DFT results

IrSb2 (space group P21/c) / LDA / calculated direct gap Eg,dir: 0.766 eV
Sc2LiAlGa (space group Pmc21) / PET-OMAD-S (machine-learned potential) / Hill shear modulus: 33.08 GPa / Hill-averaged Young's modulus: 83.65 GPa / highest phonon frequency at q = 0 for the cell used in the calculation: 413.3 cm^-1 / E_mix (ref. Sc2LiGa2 and Sc2LiAl2, both P4/mbm): -1.141 meV/atom / ν_VRH: 0.265 / aggregate compressional wave velocity VP: 5.565 km/s
Mg2ZnWO6 (space group R3), Ag substituting for Mg (site 2 of 2), 1 in 8 / r2SCAN / length of lattice vector a: 5.199 Å / lattice parameter c: 13.95 Å / avg. dopant–NN distance (6 neighbors): 2.235 Å / change in cell volume per atom: 2.329 %
Al4Ni2CoIr (space group I4mm, No. 107) / HSE12s / density of states within about 0.4 eV of the Fermi energy: 0.267 states/eV per atom
Sn4In3AgBa2 (space group P-4m2, No. 115), neutral In vacancy (4-fold site), simulation box of 30 atoms / HSE12s / density of states within about 0.4 eV of the Fermi energy: 0.304 states/eV per atom
Sn2NiRuTa2 (space group I-42d, No. 122) / r2SCAN / E_f: -0.28 eV per atom
ordered In4.5Ga0.5Sn (space group P4/mmm, No. 123), neutral Sn vacancy, 24-site supercell, all Δμ = 0 relative to the elemental phases / r2SCAN (remark: doubtful: it includes the strain energy of another functional's geometry) / formation enthalpy: -0.04 eV
ZnNiIrNb (space group I-4m2, No. 119), Al incorporated on the Ni sublattice, 1-in-8 replacement / HSE06 (remark: doubtful: it includes the strain energy of another functional's geometry) / ΔE_sub: 0.38 eV
KLiBr2 (space group Cmcm), neutral Li vacancy, 32-atom cell / PBEsol / calculated maximum gap around the Fermi energy: 4.303 eV / calculated energy separation between the highest filled and lowest empty states: 0.000 eV
Al5FeRu4 (space group P4/mmm, No. 123) / MACE-MPA-0 (machine-learned potential) / volume: 13.4 A^3/atom
Hf3Zr3Fe8In2 (space group Cm) / r2SCAN+rVV10 (remark: doubtful: it includes the strain energy of another functional's geometry) / E_mix (ref. Hf3Fe4In and Zr3Fe4In, both R-3m): -6.336 meV/atom
AlFeCo2 (space group Fm-3m, No. 225), Sn incorporated on the Al sublattice, 1-in-8 replacement / r2SCAN / ΔE_sub: 1.43 eV
GaPd2MgSr (space group I-4m2, No. 119), neutral antisite Pd on the Ga sublattice, 25-site supercell, all Δμ = 0 relative to the elemental phases / PET-OMAD-S (machine-learned potential) / formation enthalpy: 0.38 eV
Ti2Hf4SiGe3 (space group Amm2, No. 38) / SCAN+rVV10 / volume: 17.3 A^3/atom
AlIn4Mg3Ba2 (space group C222, No. 21), Zn incorporated on the Mg sublattice (4-fold site), 1-in-9 replacement / PBEsol / density of states within about 0.4 eV of the Fermi energy: 0.442 states/eV per atom
Sn5Se4(010) slab (space group P2_1/c, No. 14), film thickness 11.4 Å / HSE06 / calculated bandgap: 0.36 eV
SnBa2Te3 (space group C2/c, No. 15) / PET-OMAD-S (machine-learned potential) / volume: 39.0 A^3/atom
LaH2Cl (space group R-3m) / rVV10 / volume: 17.5 A^3/atom
CsPbCl2Br (space group P4/mbm), (101) surface, 9.4 Å film / HSE06 / calculated direct gap Eg,dir: 4.019 eV [experiment: bulk CsPbCl2Br (alloy, Pnma): band gap 2.88 eV]
Pd4AuSn (space group C2/m), (010) surface, 7.9 Å film / HSE06 (remark: doubtful: it includes the strain energy of another functional's geometry) / surface energy σ: 1.37 J/m2
CdRb2Se2O6 (space group R-3m, No. 166), S incorporated on the Se sublattice, 1-in-6 replacement / B3LYP / calculated maximum gap around the Fermi energy: 5.132 eV / calculated energy separation between the highest filled and lowest empty states: 5.132 eV [experiment: undoped CdRb2Se2O6 (R-3m): band gap 4.75 eV (powder, UV-vis diffuse reflectance)]
ScNiAl2, (001) film, about 13 Å thick, with Ga for the outermost Al / LDA (remark: doubtful: the average over energy may be far from the value at the Fermi level itself, and can even change the other way) / density of states within about 0.2 eV of the Fermi energy: 0.604 states/eV per atom
ordered KI0.25Cl0.75 (space group Pm-3m, No. 221) / r2SCAN / volume: 35.2 A^3/atom
Al9NiMo2 (space group P1, No. 1), neutral N at an interstitial site, 36-site supercell, all Δμ = 0 relative to the elemental phases / PBEsol / formation enthalpy: -0.25 eV